* hexagonal Li1 Rb1 Se2 (space group P6_3/mmc, hexagonal): PET-OMat-S (machine-learned potential) average volume per atom 29.9 Å³ per atom
* FeSi-type CoSi, uniaxial strain ε = -2% along [001]: PET-OMat-S (machine-learned potential) average volume per atom 10.8 Å³ per atom
* NiAl (space group P63/mmc): DFT (LDA) average volume per atom 11.8 Å³ per atom [observed: NiAl (Pm-3m): volume = 11.96 Å³/atom (diffraction)]
* orthorhombic Pb3 Si5 (space group Amm2, orthorhombic): DFT-PBEsol average volume per atom 26.5 Å³ per atom
* orthorhombic Si2 Ta1 Zr1 (space group Pmmn, orthorhombic): PET-OMAD-S (machine-learned potential) average volume per atom 16.6 Å³ per atom
* tetragonal K2 O6 W1 Zr1 (space group P4/mmm, tetragonal): DFT-PBE average volume per atom 13.6 Å³ per atom
* LuYO3 (space group P3m1): DFT-PBEsol average volume per atom 12.7 Å³ per atom
* orthorhombic Au1 Sb1 Sn8 (space group C222, orthorhombic), +1.5% (100) biaxial strain: DFT-PBE average volume per atom 28.7 Å³ per atom
* orthorhombic Ge3 Ni4 Si1 (space group Pmn2_1, orthorhombic): DFT (LDA) average volume per atom 12.4 Å³ per atom
* tetragonal Si2 Tc2 Th1 (space group I4/mmm, tetragonal), +1.6% (001) biaxial strain: optB86b-vdW average volume per atom 17.8 Å³ per atom
* orthorhombic Fe1 Mn1 Pt1 (space group Fmm2, orthorhombic): PET-OMat-S (machine-learned potential) average volume per atom 14.2 Å³ per atom
* GeBi2Sb2Te7 (space group P3m1): DFT (LDA) average volume per atom 31.1 Å³ per atom
* trigonal In2 P1 Sb1 (space group P3m1, trigonal), -0.5% (11-20) biaxial strain: DFT-PBEsol average volume per atom 29.7 Å³ per atom
* tetragonal O5 V1 W1 (space group I4mm, tetragonal): SevenNet-l3i5 (machine-learned potential) average volume per atom 17.6 Å³ per atom
* rhombohedral Al2 As4 Ga3 P1 (space group R3m, rhombohedral): GFN1-xTB (tight binding) average volume per atom 22.8 Å³ per atom
* orthorhombic Cd8 S1 Se1 Te6 (space group Pmm2, orthorhombic), -0.5% (100) biaxial strain: PET-OMAD-S (machine-learned potential) average volume per atom 31.9 Å³ per atom